Computed values

Q: What does PBEsol give for rhombohedral Mn3O6Se (#146)?
A: The net spin moment is 0.70 Bohr magnetons per atom.

Q: What does PBE give for monoclinic Ba2PbRuO6 (barium lead ruthenium oxide) (#12)?
A: The net spin moment is 0.17 Bohr magnetons per atom.

Task: estimate the WC result for rhombohedral intermetallic Mo6Co7 (#166) (-0.8% biaxial strain in the (0001) plane).
Answer: net spin moment 0.12 Bohr magnetons per atom

Q: What does PBE0 give for inverse Heusler AlCoMn2 (#216) (+0.8% biaxial strain in the (001) plane) (remark: doubtful)?
A: The net spin moment is 0.50 Bohr magnetons per atom.
In the lab, AlCoMn2 (F-43m) shows a net moment of 0.482 μB/atom (on a polycrystal).